Fe₄Ni₃ (110) (C2/m), t_film = 7.9 Å / RPBE / net spin moment 1.8 μ_B/atom
CoCu (R-3m), (11-20) surface, 8.6 Å film / DFT (PBEsol) / net spin moment 0.8 μ_B/atom
CoCu₂ (110) (Fm3̄m), t_film = 9.8 Å / DFT (PBEsol) / net spin moment 0.6 μ_B/atom
FeNi (R3̄m) / DFT (PBEsol) / net spin moment 1.6 μ_B/atom [experiment: Fe0.5Ni0.5 (alloy, Fm-3m): saturation moment per atom = 1.65 μB (magnetisation)]
MnP, (001)-oriented film, approximately 9 Å thick, with Te on the outermost P sites / DFT (PBE) / net spin moment 1.0 μ_B/atom
Ti2CrN3 (Immm), (001) surface, 4.4 Å film / DFT (PBEsol) / net spin moment 0.4 μ_B/atom
CoGe (Pm-3m), (110) surface, 12.2 Å film / DFT (PBEsol) / net spin moment 0.3 μ_B/atom
NbO₄Ti (I4̄m2) / DFT (PBEsol) / net spin moment 0.1 μ_B/atom
Al₂CoPt (110) (P4/mmm), t_film = 8.5 Å / r2SCAN meta-GGA / net spin moment 0.2 μ_B/atom
Ru, (0001) film, about 13 Å thick, with Fe for the outermost Ru / DFT (PBEsol) / net spin moment 0.8 μ_B/atom
L12 Co₃Pd / DFT (PBE) / net spin moment 1.4 μ_B/atom
AlCoNi (F4̄3m) / revPBE / net spin moment 0.4 μ_B/atom